Computed values

strontium magnesium nitride (SrMg2N2) (P4mm, No. 99) by TPSS -> mean electron mass 0.24 electron masses
β-pyrochlore RbOs2O6, -1.5% strain applied along the [001] axis by PET-MAD-S 1.6 (machine-learned potential) -> volume 14.2 Å³ per atom [observed: unstrained RbOs2O6 (Fd-3m): volume 14.37 Å³/atom (300 K, diffraction)]
AuCu3-type ScIn3 (Pm-3m, No. 221) by GGA-PBE -> elastic constant C44 20.72 GPa, Poisson's ratio (Hill average) 0.331, longitudinal speed of sound in a polycrystal 3.508 km/s, transverse speed of sound in a polycrystal 1.762 km/s, elastic Debye temperature 205.8 K
2H-ZnS, +1% strain applied along the [0001] axis by HSE06@PBE -> calculated band gap 3.15 eV [observed: unstrained ZnS (2H, P63mc): band gap 3.91 eV (2 K, gap at Gamma)]
hafnium cobalt boride (Hf3Co5B2) (P4/mbm, No. 127) by GGA-PBE -> largest spin moment on one atom 0.000 μB
lutetium aluminum oxide (LuAl3O6) (R3, No. 146), +1.6% strain applied along the [1-100] axis by GGA-PBE -> energy relative to the unstrained cell 2.086 meV/atom, uniaxial stress, positive in tension 4.143 GPa
orthorhombic BaCl2 (Pnma) by GGA-PBEsol -> static permittivity 10.3 [observed: static permittivity 9.81 (298 K)]
HfNb3N4 (R-3m) by GGA-PBE -> density of states within about 0.2 eV of the Fermi level 0.429 states/eV per atom
K4PCl (R-3m, No. 166) by PET-OMAD-S (machine-learned potential) -> lowest optical phonon at the zone centre (negative if imaginary) 59.48 cm⁻¹
Mo2PTe2 (R-3m, No. 166) by vdW-DF-cx -> net moment 0.07 μB per atom
potassium lithium tantalum oxide (KLiTa2O6) (R3, No. 146) by GGA-PBEsol -> lattice constant a 5.542 Å, lattice constant c 13.89 Å, density 6.795 g/cm³, mean distance to the nearest neighbour 2.018 Å
Ge11C (P3m1) by optB86b-vdW -> density of states within about 0.4 eV of the Fermi level 0.087 states/eV per atom